compound, space group, method, remark, result, experiment
pseudowollastonite-type SrGeO3, C2/c, DFT (r2SCAN), -, "κ_lat along the a axis at 300 K from the phonon Boltzmann equation in r2SCAN 1.97 W m⁻¹ K⁻¹; κ_lat,b (300 K, BTE, r2SCAN) 1.90 W m⁻¹ K⁻¹; lattice thermal conductivity along the c axis at 300 K (BTE, r2SCAN) 2.55 W m⁻¹ K⁻¹; mean free path above which phonons carry half of the heat at 300 K (Boltzmann transport, r²SCAN) 27.5 nm; isotope-pure κph at T = 300 K, averaged over directions (BTE, r2SCAN) 2.22 W m⁻¹ K⁻¹; fractional four-phonon contribution to the inverse lifetime of heat-carrying phonons at 300 K from Boltzmann transport theory at the r2SCAN level 8.0 %", -
O₄SiTh, No. 141, DFT (r2SCAN), -, "κ_lat along the a axis at 300 K from the phonon Boltzmann equation in r2SCAN 14.17 W m⁻¹ K⁻¹; κ_lat,b (300 K, BTE, r2SCAN) 14.17 W m⁻¹ K⁻¹; lattice thermal conductivity along the c axis at 300 K (BTE, r2SCAN) 17.77 W m⁻¹ K⁻¹; mean free path above which phonons carry half of the heat at 300 K (Boltzmann transport, r²SCAN) 92.7 nm; isotope-pure κph at T = 300 K, averaged over directions (BTE, r2SCAN) 15.41 W m⁻¹ K⁻¹; fractional four-phonon contribution to the inverse lifetime of heat-carrying phonons at 300 K from Boltzmann transport theory at the r2SCAN level 4.0 %", -
AuTe₄Y₅, No. 87, r2SCAN+rVV10, "without scattering by electrons; metallic, and in good metals electrons carry most of the heat; the lattice part leaves out scattering by electrons, so may be too high", "κ_lat along the a axis at 300 K from the phonon Boltzmann equation in r2SCAN 7.84 W m⁻¹ K⁻¹; κ_lat,b (300 K, BTE, r2SCAN) 7.84 W m⁻¹ K⁻¹; lattice thermal conductivity along the c axis at 300 K (BTE, r2SCAN) 13.75 W m⁻¹ K⁻¹; isotope-pure κph at T = 300 K, averaged over directions (BTE, r2SCAN) 9.97 W m⁻¹ K⁻¹; LTC in the direction of easiest heat flow at 300 K from the phonon Boltzmann equation at the r2SCAN level 13.75 W m⁻¹ K⁻¹", -
YCr(BO3)2, R-3, DFT (r2SCAN), without scattering by spins, "κ_lat along the a axis at 300 K from the phonon Boltzmann equation in r2SCAN 13.15 W m⁻¹ K⁻¹; κ_lat,b (300 K, BTE, r2SCAN) 13.15 W m⁻¹ K⁻¹; lattice thermal conductivity along the c axis at 300 K (BTE, r2SCAN) 10.79 W m⁻¹ K⁻¹; isotope-pure κph at T = 300 K, averaged over directions (BTE, r2SCAN) 12.47 W m⁻¹ K⁻¹; LTC in the direction of easiest heat flow at 300 K from the phonon Boltzmann equation at the r2SCAN level 13.15 W m⁻¹ K⁻¹", -
LiInF4, Pbcn, DFT (r2SCAN), -, "κ_lat along the a axis at 300 K from the phonon Boltzmann equation in r2SCAN 4.24 W m⁻¹ K⁻¹; κ_lat,b (300 K, BTE, r2SCAN) 1.78 W m⁻¹ K⁻¹; lattice thermal conductivity along the c axis at 300 K (BTE, r2SCAN) 3.62 W m⁻¹ K⁻¹; mean free path above which phonons carry half of the heat at 300 K (Boltzmann transport, r²SCAN) 15.4 nm; isotope-pure κph at T = 300 K, averaged over directions (BTE, r2SCAN) 3.23 W m⁻¹ K⁻¹; fractional four-phonon contribution to the inverse lifetime of heat-carrying phonons at 300 K from Boltzmann transport theory at the r2SCAN level 8.9 %", -
BiP₄Y₅, No. 166, r2SCAN+rVV10, "without scattering by electrons; metallic, and in good metals electrons carry most of the heat; the lattice part leaves out scattering by electrons, so may be too high", "κ_lat along the a axis at 300 K from the phonon Boltzmann equation in r2SCAN 8.68 W m⁻¹ K⁻¹; κ_lat,b (300 K, BTE, r2SCAN) 8.68 W m⁻¹ K⁻¹; lattice thermal conductivity along the c axis at 300 K (BTE, r2SCAN) 5.07 W m⁻¹ K⁻¹; isotope-pure κph at T = 300 K, averaged over directions (BTE, r2SCAN) 7.48 W m⁻¹ K⁻¹; LTC in the direction of easiest heat flow at 300 K from the phonon Boltzmann equation at the r2SCAN level 8.68 W m⁻¹ K⁻¹", -
AsBaFZn, No. 129, DFT (r2SCAN), -, "κ_lat along the a axis at 300 K from the phonon Boltzmann equation in r2SCAN 4.61 W m⁻¹ K⁻¹; κ_lat,b (300 K, BTE, r2SCAN) 4.61 W m⁻¹ K⁻¹; lattice thermal conductivity along the c axis at 300 K (BTE, r2SCAN) 3.16 W m⁻¹ K⁻¹; mean free path above which phonons carry half of the heat at 300 K (Boltzmann transport, r²SCAN) 23.5 nm; isotope-pure κph at T = 300 K, averaged over directions (BTE, r2SCAN) 4.15 W m⁻¹ K⁻¹; fractional four-phonon contribution to the inverse lifetime of heat-carrying phonons at 300 K from Boltzmann transport theory at the r2SCAN level 7.1 %", -
chalcopyrite AlCuS₂, -, r2SCAN+rVV10, -, "κ_lat along the a axis at 300 K from the phonon Boltzmann equation in r2SCAN 7.71 W m⁻¹ K⁻¹; κ_lat,b (300 K, BTE, r2SCAN) 7.71 W m⁻¹ K⁻¹; lattice thermal conductivity along the c axis at 300 K (BTE, r2SCAN) 7.16 W m⁻¹ K⁻¹; mean free path above which phonons carry half of the heat at 300 K (Boltzmann transport, r²SCAN) 309.7 nm; isotope-pure κph at T = 300 K, averaged over directions (BTE, r2SCAN) 7.55 W m⁻¹ K⁻¹; fractional four-phonon contribution to the inverse lifetime of heat-carrying phonons at 300 K from Boltzmann transport theory at the r2SCAN level 14.8 %", -
CaFe2O4-type CaGa₂O₄, -, DFT (r2SCAN), -, "κ_lat along the a axis at 300 K from the phonon Boltzmann equation in r2SCAN 6.71 W m⁻¹ K⁻¹; κ_lat,b (300 K, BTE, r2SCAN) 10.68 W m⁻¹ K⁻¹; lattice thermal conductivity along the c axis at 300 K (BTE, r2SCAN) 6.21 W m⁻¹ K⁻¹; mean free path above which phonons carry half of the heat at 300 K (Boltzmann transport, r²SCAN) 24.8 nm; isotope-pure κph at T = 300 K, averaged over directions (BTE, r2SCAN) 7.93 W m⁻¹ K⁻¹; fractional four-phonon contribution to the inverse lifetime of heat-carrying phonons at 300 K from Boltzmann transport theory at the r2SCAN level 3.5 %", -
α-cristobalite GeO₂, No. 92, DFT (r2SCAN), -, "κ_lat along the a axis at 300 K from the phonon Boltzmann equation in r2SCAN 5.32 W m⁻¹ K⁻¹; κ_lat,b (300 K, BTE, r2SCAN) 5.32 W m⁻¹ K⁻¹; lattice thermal conductivity along the c axis at 300 K (BTE, r2SCAN) 8.81 W m⁻¹ K⁻¹; mean free path above which phonons carry half of the heat at 300 K (Boltzmann transport, r²SCAN) 14.3 nm; isotope-pure κph at T = 300 K, averaged over directions (BTE, r2SCAN) 6.56 W m⁻¹ K⁻¹; fractional four-phonon contribution to the inverse lifetime of heat-carrying phonons at 300 K from Boltzmann transport theory at the r2SCAN level 34.4 %", "GeO2 (P42/mnm): thermal conductivity = 52.9 W/(m K) (film, 1100 nm, along c, 300 K, time-domain thermoreflectance)"
HfO₆Si₂, No. 15, DFT (r2SCAN), -, "κ_lat along the a axis at 300 K from the phonon Boltzmann equation in r2SCAN 9.17 W m⁻¹ K⁻¹; κ_lat,b (300 K, BTE, r2SCAN) 9.34 W m⁻¹ K⁻¹; lattice thermal conductivity along the c axis at 300 K (BTE, r2SCAN) 13.51 W m⁻¹ K⁻¹; mean free path above which phonons carry half of the heat at 300 K (Boltzmann transport, r²SCAN) 43.7 nm; isotope-pure κph at T = 300 K, averaged over directions (BTE, r2SCAN) 10.48 W m⁻¹ K⁻¹; fractional four-phonon contribution to the inverse lifetime of heat-carrying phonons at 300 K from Boltzmann transport theory at the r2SCAN level 14.0 %", -
CdSb₄Sn₂Zn, No. 82, r2SCAN+rVV10, without scattering by electrons, "κ_lat along the a axis at 300 K from the phonon Boltzmann equation in r2SCAN 7.45 W m⁻¹ K⁻¹; κ_lat,b (300 K, BTE, r2SCAN) 7.45 W m⁻¹ K⁻¹; lattice thermal conductivity along the c axis at 300 K (BTE, r2SCAN) 7.06 W m⁻¹ K⁻¹; isotope-pure κph at T = 300 K, averaged over directions (BTE, r2SCAN) 7.41 W m⁻¹ K⁻¹; LTC in the direction of easiest heat flow at 300 K from the phonon Boltzmann equation at the r2SCAN level 7.45 W m⁻¹ K⁻¹", -
GaPr₃Te₂, No. 70, r2SCAN+rVV10, "without scattering by electrons; metallic, and in good metals electrons carry most of the heat; the lattice part leaves out scattering by electrons, so may be too high", "κ_lat along the a axis at 300 K from the phonon Boltzmann equation in r2SCAN 11.07 W m⁻¹ K⁻¹; κ_lat,b (300 K, BTE, r2SCAN) 11.89 W m⁻¹ K⁻¹; lattice thermal conductivity along the c axis at 300 K (BTE, r2SCAN) 9.64 W m⁻¹ K⁻¹; isotope-pure κph at T = 300 K, averaged over directions (BTE, r2SCAN) 11.01 W m⁻¹ K⁻¹; LTC in the direction of easiest heat flow at 300 K from the phonon Boltzmann equation at the r2SCAN level 11.89 W m⁻¹ K⁻¹", -
Cu₃TaTe₄, No. 215, DFT (r2SCAN), -, "κ_lat along the a axis at 300 K from the phonon Boltzmann equation in r2SCAN 4.38 W m⁻¹ K⁻¹; κ_lat,b (300 K, BTE, r2SCAN) 4.38 W m⁻¹ K⁻¹; lattice thermal conductivity along the c axis at 300 K (BTE, r2SCAN) 4.38 W m⁻¹ K⁻¹; mean free path above which phonons carry half of the heat at 300 K (Boltzmann transport, r²SCAN) 68.6 nm; isotope-pure κph at T = 300 K, averaged over directions (BTE, r2SCAN) 4.43 W m⁻¹ K⁻¹; fractional four-phonon contribution to the inverse lifetime of heat-carrying phonons at 300 K from Boltzmann transport theory at the r2SCAN level 7.9 %", -
Cu₂S₃SiTeZn, No. 8, DFT (r2SCAN), -, "κ_lat along the a axis at 300 K from the phonon Boltzmann equation in r2SCAN 6.54 W m⁻¹ K⁻¹; κ_lat,b (300 K, BTE, r2SCAN) 5.10 W m⁻¹ K⁻¹; lattice thermal conductivity along the c axis at 300 K (BTE, r2SCAN) 5.87 W m⁻¹ K⁻¹; mean free path above which phonons carry half of the heat at 300 K (Boltzmann transport, r²SCAN) 138.2 nm; isotope-pure κph at T = 300 K, averaged over directions (BTE, r2SCAN) 5.77 W m⁻¹ K⁻¹; r2SCAN four-phonon scattering fraction for heat-carrying modes at 300 K 12.2 %", -
Al₂GeS, No. 122, r2SCAN+rVV10, -, "κ_lat along the a axis at 300 K from the phonon Boltzmann equation in r2SCAN 17.51 W m⁻¹ K⁻¹; κ_lat,b (300 K, BTE, r2SCAN) 17.51 W m⁻¹ K⁻¹; lattice thermal conductivity along the c axis at 300 K (BTE, r2SCAN) 17.98 W m⁻¹ K⁻¹; mean free path above which phonons carry half of the heat at 300 K (Boltzmann transport, r²SCAN) 177.7 nm; isotope-pure κph at T = 300 K, averaged over directions (BTE, r2SCAN) 18.42 W m⁻¹ K⁻¹; fractional four-phonon contribution to the inverse lifetime of heat-carrying phonons at 300 K from Boltzmann transport theory at the r2SCAN level 7.0 %", -
TiS3, P21/m, r2SCAN+D4, -, "κ_lat along the a axis at 300 K from the phonon Boltzmann equation in r2SCAN 7.61 W m⁻¹ K⁻¹; κ_lat,b (300 K, BTE, r2SCAN) 16.59 W m⁻¹ K⁻¹; lattice thermal conductivity along the c axis at 300 K (BTE, r2SCAN) 1.58 W m⁻¹ K⁻¹; fractional four-phonon contribution to the inverse lifetime of heat-carrying phonons at 300 K from Boltzmann transport theory at the r2SCAN level 10.5 %; mean free path above which phonons carry half of the heat at 300 K (Boltzmann transport, r²SCAN) 37.3 nm; isotope-pure κph at T = 300 K, averaged over directions (BTE, r2SCAN) 8.62 W m⁻¹ K⁻¹", "thermal conductivity = 3.5 W/(m K) (polycrystal, 95% dense, laser flash diffusivity from 323 K)"
AgAl₂CuTe₄, No. 82, r2SCAN+rVV10, -, "κ_lat along the a axis at 300 K from the phonon Boltzmann equation in r2SCAN 4.18 W m⁻¹ K⁻¹; κ_lat,b (300 K, BTE, r2SCAN) 4.18 W m⁻¹ K⁻¹; lattice thermal conductivity along the c axis at 300 K (BTE, r2SCAN) 3.40 W m⁻¹ K⁻¹; mean free path above which phonons carry half of the heat at 300 K (Boltzmann transport, r²SCAN) 132.9 nm; isotope-pure κph at T = 300 K, averaged over directions (BTE, r2SCAN) 3.96 W m⁻¹ K⁻¹; fractional four-phonon contribution to the inverse lifetime of heat-carrying phonons at 300 K from Boltzmann transport theory at the r2SCAN level 20.0 %", -
Gd₃InO₆, No. 148, r2SCAN+rVV10, without scattering by spins, "κ_lat along the a axis at 300 K from the phonon Boltzmann equation in r2SCAN 11.94 W m⁻¹ K⁻¹; κ_lat,b (300 K, BTE, r2SCAN) 11.94 W m⁻¹ K⁻¹; lattice thermal conductivity along the c axis at 300 K (BTE, r2SCAN) 10.20 W m⁻¹ K⁻¹; isotope-pure κph at T = 300 K, averaged over directions (BTE, r2SCAN) 11.43 W m⁻¹ K⁻¹; LTC in the direction of easiest heat flow at 300 K from the phonon Boltzmann equation at the r2SCAN level 11.94 W m⁻¹ K⁻¹", -
Ca₃Ga₃N₅, No. 2, DFT (r2SCAN), -, "κ_lat along the a axis at 300 K from the phonon Boltzmann equation in r2SCAN 4.27 W m⁻¹ K⁻¹; κ_lat,b (300 K, BTE, r2SCAN) 3.45 W m⁻¹ K⁻¹; lattice thermal conductivity along the c axis at 300 K (BTE, r2SCAN) 3.93 W m⁻¹ K⁻¹; mean free path above which phonons carry half of the heat at 300 K (Boltzmann transport, r²SCAN) 35.5 nm; isotope-pure κph at T = 300 K, averaged over directions (BTE, r2SCAN) 3.75 W m⁻¹ K⁻¹; fractional four-phonon contribution to the inverse lifetime of heat-carrying phonons at 300 K from Boltzmann transport theory at the r2SCAN level 13.2 %", -
Ca₆O₈Pb, No. 225, DFT (r2SCAN), -, "κ_lat along the a axis at 300 K from the phonon Boltzmann equation in r2SCAN 7.67 W m⁻¹ K⁻¹; κ_lat,b (300 K, BTE, r2SCAN) 7.67 W m⁻¹ K⁻¹; lattice thermal conductivity along the c axis at 300 K (BTE, r2SCAN) 7.67 W m⁻¹ K⁻¹; mean free path above which phonons carry half of the heat at 300 K (Boltzmann transport, r²SCAN) 61.3 nm; isotope-pure κph at T = 300 K, averaged over directions (BTE, r2SCAN) 7.73 W m⁻¹ K⁻¹; fractional four-phonon contribution to the inverse lifetime of heat-carrying phonons at 300 K from Boltzmann transport theory at the r2SCAN level 4.6 %", -
CrO₄Sb, No. 109, DFT (r2SCAN), without scattering by spins, "κ_lat along the a axis at 300 K from the phonon Boltzmann equation in r2SCAN 35.36 W m⁻¹ K⁻¹; κ_lat,b (300 K, BTE, r2SCAN) 35.36 W m⁻¹ K⁻¹; lattice thermal conductivity along the c axis at 300 K (BTE, r2SCAN) 45.01 W m⁻¹ K⁻¹; isotope-pure κph at T = 300 K, averaged over directions (BTE, r2SCAN) 39.01 W m⁻¹ K⁻¹; LTC in the direction of easiest heat flow at 300 K from the phonon Boltzmann equation at the r2SCAN level 45.01 W m⁻¹ K⁻¹", -
Cl₄SrZn, No. 88, r2SCAN+rVV10, -, "κ_lat along the a axis at 300 K from the phonon Boltzmann equation in r2SCAN 1.57 W m⁻¹ K⁻¹; κ_lat,b (300 K, BTE, r2SCAN) 1.57 W m⁻¹ K⁻¹; lattice thermal conductivity along the c axis at 300 K (BTE, r2SCAN) 1.29 W m⁻¹ K⁻¹; mean free path above which phonons carry half of the heat at 300 K (Boltzmann transport, r²SCAN) 17.4 nm; isotope-pure κph at T = 300 K, averaged over directions (BTE, r2SCAN) 1.49 W m⁻¹ K⁻¹; fractional four-phonon contribution to the inverse lifetime of heat-carrying phonons at 300 K from Boltzmann transport theory at the r2SCAN level 12.0 %", -
stannite CuInS₄Zn₂, No. 121, DFT (r2SCAN), -, "κ_lat along the a axis at 300 K from the phonon Boltzmann equation in r2SCAN 13.70 W m⁻¹ K⁻¹; κ_lat,b (300 K, BTE, r2SCAN) 13.70 W m⁻¹ K⁻¹; lattice thermal conductivity along the c axis at 300 K (BTE, r2SCAN) 13.58 W m⁻¹ K⁻¹; mean free path above which phonons carry half of the heat at 300 K (Boltzmann transport, r²SCAN) 239.9 nm; isotope-pure κph at T = 300 K, averaged over directions (BTE, r2SCAN) 13.85 W m⁻¹ K⁻¹; fractional four-phonon contribution to the inverse lifetime of heat-carrying phonons at 300 K from Boltzmann transport theory at the r2SCAN level 16.6 %", -
ThGeO4, I41/amd, DFT (r2SCAN), -, "κ_lat along the a axis at 300 K from the phonon Boltzmann equation in r2SCAN 10.69 W m⁻¹ K⁻¹; κ_lat,b (300 K, BTE, r2SCAN) 10.69 W m⁻¹ K⁻¹; lattice thermal conductivity along the c axis at 300 K (BTE, r2SCAN) 12.26 W m⁻¹ K⁻¹; mean free path above which phonons carry half of the heat at 300 K (Boltzmann transport, r²SCAN) 56.3 nm; isotope-pure κph at T = 300 K, averaged over directions (BTE, r2SCAN) 11.25 W m⁻¹ K⁻¹; fractional four-phonon contribution to the inverse lifetime of heat-carrying phonons at 300 K from Boltzmann transport theory at the r2SCAN level 3.8 %", -
HoO₆SbSr₂, No. 14, DFT (r2SCAN), -, "κ_lat along the a axis at 300 K from the phonon Boltzmann equation in r2SCAN 3.42 W m⁻¹ K⁻¹; κ_lat,b (300 K, BTE, r2SCAN) 3.45 W m⁻¹ K⁻¹; lattice thermal conductivity along the c axis at 300 K (BTE, r2SCAN) 3.49 W m⁻¹ K⁻¹; mean free path above which phonons carry half of the heat at 300 K (Boltzmann transport, r²SCAN) 30.7 nm; isotope-pure κph at T = 300 K, averaged over directions (BTE, r2SCAN) 3.52 W m⁻¹ K⁻¹; fractional four-phonon contribution to the inverse lifetime of heat-carrying phonons at 300 K from Boltzmann transport theory at the r2SCAN level 10.0 %", -
rhombohedral Bi₂Se₃, -, r2SCAN+D4, -, "κ_lat along the a axis at 300 K from the phonon Boltzmann equation in r2SCAN 2.61 W m⁻¹ K⁻¹; κ_lat,b (300 K, BTE, r2SCAN) 2.61 W m⁻¹ K⁻¹; lattice thermal conductivity along the c axis at 300 K (BTE, r2SCAN) 0.71 W m⁻¹ K⁻¹; fractional four-phonon contribution to the inverse lifetime of heat-carrying phonons at 300 K from Boltzmann transport theory at the r2SCAN level 6.0 %; mean free path above which phonons carry half of the heat at 300 K (Boltzmann transport, r²SCAN) 35.9 nm; isotope-pure κph at T = 300 K, averaged over directions (BTE, r2SCAN) 1.99 W m⁻¹ K⁻¹", "thermal conductivity = 2.5 W/(m K) (in the basal plane, 300 K), thermal conductivity = 0.024 W/(cm K) (298 K, lattice part)"
MgZn2Se3, Cc, DFT (r2SCAN), -, "κ_lat along the a axis at 300 K from the phonon Boltzmann equation in r2SCAN 11.99 W m⁻¹ K⁻¹; κ_lat,b (300 K, BTE, r2SCAN) 10.69 W m⁻¹ K⁻¹; lattice thermal conductivity along the c axis at 300 K (BTE, r2SCAN) 11.95 W m⁻¹ K⁻¹; mean free path above which phonons carry half of the heat at 300 K (Boltzmann transport, r²SCAN) 156.5 nm; isotope-pure κph at T = 300 K, averaged over directions (BTE, r2SCAN) 11.89 W m⁻¹ K⁻¹; fractional four-phonon contribution to the inverse lifetime of heat-carrying phonons at 300 K from Boltzmann transport theory at the r2SCAN level 13.9 %", "MgZn2Se3 (alloy, P63mc): thermal conductivity = 2.287 W/(m K) (295 K, photopyroelectric calorimetry)"
In₄Se₃, No. 58, DFT (r2SCAN), -, "κ_lat along the a axis at 300 K from the phonon Boltzmann equation in r2SCAN 0.62 W m⁻¹ K⁻¹; κ_lat,b (300 K, BTE, r2SCAN) 0.43 W m⁻¹ K⁻¹; lattice thermal conductivity along the c axis at 300 K (BTE, r2SCAN) 1.09 W m⁻¹ K⁻¹; mean free path above which phonons carry half of the heat at 300 K (Boltzmann transport, r²SCAN) 26.0 nm; isotope-pure κph at T = 300 K, averaged over directions (BTE, r2SCAN) 0.72 W m⁻¹ K⁻¹; fractional four-phonon contribution to the inverse lifetime of heat-carrying phonons at 300 K from Boltzmann transport theory at the r2SCAN level 18.0 %", "thermal conductivity = 0.84 W/(m K) (polycrystal, 323 K, less the electrons' part, laser flash), thermal conductivity = 1 W/(m K) (polycrystal, 298 K, spark plasma sintered, micron-sized grains)"
C₃Sc₄, No. 220, DFT (r2SCAN), -, "κ_lat along the a axis at 300 K from the phonon Boltzmann equation in r2SCAN 10.55 W m⁻¹ K⁻¹; κ_lat,b (300 K, BTE, r2SCAN) 10.55 W m⁻¹ K⁻¹; lattice thermal conductivity along the c axis at 300 K (BTE, r2SCAN) 10.55 W m⁻¹ K⁻¹; mean free path above which phonons carry half of the heat at 300 K (Boltzmann transport, r²SCAN) 19.4 nm; fractional four-phonon contribution to the inverse lifetime of heat-carrying phonons at 300 K from Boltzmann transport theory at the r2SCAN level 12.1 %; LTC in the direction of easiest heat flow at 300 K from the phonon Boltzmann equation at the r2SCAN level 10.55 W m⁻¹ K⁻¹", -
GePtS, No. 29, DFT (r2SCAN), -, "κ_lat along the a axis at 300 K from the phonon Boltzmann equation in r2SCAN 23.04 W m⁻¹ K⁻¹; κ_lat,b (300 K, BTE, r2SCAN) 18.99 W m⁻¹ K⁻¹; lattice thermal conductivity along the c axis at 300 K (BTE, r2SCAN) 25.28 W m⁻¹ K⁻¹; mean free path above which phonons carry half of the heat at 300 K (Boltzmann transport, r²SCAN) 141.9 nm; isotope-pure κph at T = 300 K, averaged over directions (BTE, r2SCAN) 23.30 W m⁻¹ K⁻¹; fractional four-phonon contribution to the inverse lifetime of heat-carrying phonons at 300 K from Boltzmann transport theory at the r2SCAN level 3.2 %", -
L21 Fe₂SiTi, -, DFT (r2SCAN), -, "κ_lat along the a axis at 300 K from the phonon Boltzmann equation in r2SCAN 78.45 W m⁻¹ K⁻¹; κ_lat,b (300 K, BTE, r2SCAN) 78.45 W m⁻¹ K⁻¹; lattice thermal conductivity along the c axis at 300 K (BTE, r2SCAN) 78.45 W m⁻¹ K⁻¹; mean free path above which phonons carry half of the heat at 300 K (Boltzmann transport, r²SCAN) 55.4 nm; isotope-pure κph at T = 300 K, averaged over directions (BTE, r2SCAN) 99.00 W m⁻¹ K⁻¹; fractional four-phonon contribution to the inverse lifetime of heat-carrying phonons at 300 K from Boltzmann transport theory at the r2SCAN level 7.0 %", -